[r2SCAN meta-GGA] La₂Ag₂Cu in C2/m: V/N = 24.9 Å3/atom
[rev-vdW-DF2] TiSn₂SSe₅ in P3m1: V/N = 24.4 Å3/atom
[DFT (PBEsol)] Cs₂TlAlCl₆ in Fm3̄m, -1.5% equibiaxial strain in (111): V/N = 30.0 Å3/atom
[MS2] GaIn2N3 in Imm2: V/N = 14.0 Å3/atom
[DFT (PBEsol)] SrCaMg₄Al₄N₈ in P1, +1.5% equibiaxial strain in (001): V/N = 12.4 Å3/atom
[TM] WSi in P2₁3: V/N = 14.2 Å3/atom
[PET-OMat-S (machine-learned potential)] Ti₂V₂C₃ in R3̄m: V/N = 10.7 Å3/atom
[r2SCAN meta-GGA] RbKAg₂Te₂ in P3̄m1: V/N = 33.1 Å3/atom
[HSE12s] V₂Mn₃CoSi₂ in R3m: V/N = 10.7 Å3/atom
[PET-OMAD-S (machine-learned potential)] CaAl₂Te₄ in I422, +1% equibiaxial strain in (110): V/N = 30.7 Å3/atom
[HSE06+D3] CaAt₂ in P3̄m1: V/N = 44.8 Å3/atom
[BLYP] CsIO₃ in R3m, -0.8% equibiaxial strain in (0001): V/N = 23.0 Å3/atom; vs experimental value: unstrained CsIO3 (R3m): volume 20.37 Å³/atom (296 K, diffraction)
[r2SCAN+rVV10] SnSc₂Se₄ in R3̄m: V/N = 25.2 Å3/atom
[HSE06 hybrid DFT] SrSiF6 in R-3: V/N = 16.1 Å3/atom
[r2SCAN meta-GGA] HfZrIr₂Co₂In₂ in P4̄m2: V/N = 16.4 Å3/atom
[DFT (PBEsol)] Nb₃CrC₃ in R3m: V/N = 11.3 Å3/atom